Computed values

PBEsol gives TaVCo4 [#216] a formation energy per atom of -0.2 eV atom⁻¹.
PBEsol gives Sc3CoC4 [#71] a mean atomic volume of 11 Å3/atom. Experimentally, it has a volume of 11.11 Å³/atom (293 K, diffraction).
PBEsol gives Pb2BiTaO6 [#123] a formation energy per atom of -1.6 eV atom⁻¹.
PBE predicts that HgZn3S3Se [P3m1] has a lattice parameter a of 3.963 Å, a c of 13.25 Å, a density of 5.269 g/cm^3 and a nearest-neighbor distance averaged over all atoms of 2.407 Å.
LDA predicts that CaMoS2Cl [#119] (+3% axial strain along [100] at fixed cross-section) has a nearest-neighbor distance averaged over all atoms of 2.453 Å, a minimum distance from S to its nearest neighbors of 2.267 Å and a maximum first-shell bond length around sulfur of 2.280 Å.
PBEsol predicts that an atomically thin sheet of GeSb2Te4 (uniaxial ΔL/L_0 = -1% along the in-plane direction orthogonal to a shortest lattice vector) has an elastic strain energy of 0.694 meV per atom and a uniaxial stress (tension positive) of -0.896 N/m.
revTPSS gives PbTiO3 [#221] (lattice parameters set to PbZrO3 values) a theoretical smallest valence-to-conduction band gap at the same k-point of 1.779 eV.
PET-OMAD-S (machine-learned potential) gives NaSi2N3 [Cmc21] (-1.6% uniaxial strain along [010]) a mean atomic volume of 11 Å3/atom. Measurements on unstrained NaSi2N3 (Cmc21) find a volume of 10.59 Å³/atom (293 K, diffraction).
optB88-vdW gives γ-TiAl [P4/mmm] an elastic Debye temperature θ_D of 544.7 K.
SevenNet-0 (machine-learned potential) predicts that AlNiCu [#156] (remark: without LO-TO splitting) has an ω_max(Γ) of 406 cm⁻¹.
PBEsol predicts that BaMnSb2 [#139] (remark: not the ground state) has a magnetization M of 1.1 Bohr magnetons per atom.
PBE gives TiAgAl2 [#123] a lowest Γ-point phonon frequency excluding acoustic modes (imaginary reported as negative) of 142.2 cm⁻¹.
LDA predicts that TaVO5 [Pm] (at 12 GPa) (remark: doubtful) has a nearest-neighbor distance averaged over all atoms of 1.789 Å.
HSE06 predicts that Al3B3N5P [#156] has a theoretical band gap of 0.6 eV.
GFN1-xTB (tight binding) gives PdNi3Si4 [Pm] (+3% biaxial strain in the (001) plane) (remark: doubtful: it relaxed to a cell whose proportions differ from the given one's by over 8%) an elastic strain energy of 9.882 meV per atom and a direction-averaged in-plane stress σ_ip (positive for tension) of 3.464 GPa.
MACE-MPA-0 (machine-learned potential) gives TiSiC2 [R3m] an elastic modulus C44 of 57.40 GPa.
LAK predicts that ZnIn2S4 [#39] has an electron band mass of 0.25 m₀.
optB86b-vdW predicts that beta-InSe (+1% equibiaxial strain in (0001)) (remark: doubtful: the gap is so narrow that the bands may be crossed or inverted) has a theoretical band gap of 0.1 eV. Experimentally, unstrained InSe (P63/mmc) has a band gap of 1.34 eV (single crystal, 17 K, optical absorption edge).
PBE+D3(BJ) predicts that W3MoS6Se2 [#44] has a theoretical smallest valence-to-conduction band gap at the same k-point of 1.186 eV.
PBE+D4 predicts that Ga2SeS [#187] has a mean atomic volume of 23 Å3/atom.
PBEsol predicts that half-Heusler ScNiSb has a mean atomic volume of 18 Å3/atom.
PBE gives rhombohedral BiFeO3 (+1% equibiaxial strain in (0001)) a strain along the (0001) plane normal of -0.691 %.
r2SCAN gives FePtLiNi [Pmmm] a magnetization M of 1.0 Bohr magnetons per atom.
GFN1-xTB (tight binding) gives spinel Si3N4 a mean atomic volume of 9 Å3/atom. As measured, Si3N4 (P63/m) has a volume of 10.40 Å³/atom (295 K, diffraction).
GW (G0W0@PBE) gives 2H-WSe2 (+0.5% equibiaxial strain in (0001)) (remark: doubtful) a theoretical smallest valence-to-conduction band gap at the same k-point of 2.012 eV. Experiment gives WSe2 (P63/mmc) a smallest direct gap of 1.69 eV (as the energy of the A exciton, extrapolated to 0 K, by reflectance contrast spectroscopy, on a flake 20 nm thick).
PBE gives PtNi3Al4 [#146] a mean atomic volume of 13 Å3/atom.
PBE gives vaterite CaCO3 (Ama2 model) a maximum first-shell bond length around oxygen of 1.302 Å.
MACE-MPA-0 (machine-learned potential) gives IrNi3GeSi3 [Pm] a lowest Γ-point phonon frequency excluding acoustic modes (imaginary reported as negative) of 101.2 cm⁻¹.
PBEsol predicts that Si2GeO6 [#5] (remark: doubtful) has a harmonic mean of the directional hole effective masses of 3.368 m₀.
GW (G0W0@PBE) gives PbTe [P63/mmc] a theoretical band gap of 1.4 eV. Experiment gives PbTe (phase not stated) a band gap of 0.3 eV (300 K, direct, at L point).
rev-vdW-DF2 gives MnCl2 [#164] (remark: not the ground state) a largest single-site spin moment (m_max) of 4.435 μB and a ΔE relative to R-3m of -0.53 meV per atom.
LDA predicts that Cd3HgTe4 [#215] (biaxially strained by +2% in the (001) plane, cell otherwise fixed) has a nearest-neighbor distance averaged over all atoms of 2.820 Å, a minimum distance from Te to its nearest neighbors of 2.819 Å and a maximum first-shell bond length around tellurium of 2.832 Å.